DFT results

formula & symmetry & case & lab value & functional & atomic volume [Å³ per atom] \\
\hline
Ge4S7Se & P3m1 & +2% biaxial strain in the (0001) plane & - & PBE+D3 & 21 \\
Ti2CGe MAX phase & - & - & - & PET-OMat-S (machine-learned potential) & 13 \\
Au2In6Sn & P-3m1, #164 & P3m1 order with 33% unlike pairs & - & r²SCAN & 26 \\
Zn3Pt3Si2 & Pmmm, #47 & at 8 GPa & - & GGA-PBEsol & 13 \\
TiTaW & Imma, #74 & -3.6% uniaxial strain along [001] & - & SevenNet-l3i5 (machine-learned potential) & 17 \\
MgCd3SSe3 & R3m, #160 & - & - & MACE-MPA-0 (machine-learned potential) & 28 \\
tetragonal BaTiO3 & P4mm & -1.5% biaxial strain in the (100) plane & unstrained BaTiO3 (P4mm): volume = 12.86 Å³/atom (diffraction) & GGA-PBEsol & 12 \\
Mg3B2Se6 & Pnnm, #58 & - & - & GGA-PBE & 22 \\
W3VS5Se3 & P3m1, #156 & +2% biaxial strain in the (0001) plane & - & rev-vdW-DF2 & 19 \\
K2As2SnS6 & P-3, #147 & - & volume = 25.59 Å³/atom (293 K, diffraction) & PET-OMat-S (machine-learned potential) & 27 \\
Ca4BiAs & I4mm, #107 & at 1.5 GPa & - & GGA-PBEsol & 28 \\
Hf2VWMn4 & R-3m & - & - & PET-OMat-S (machine-learned potential) & 14 \\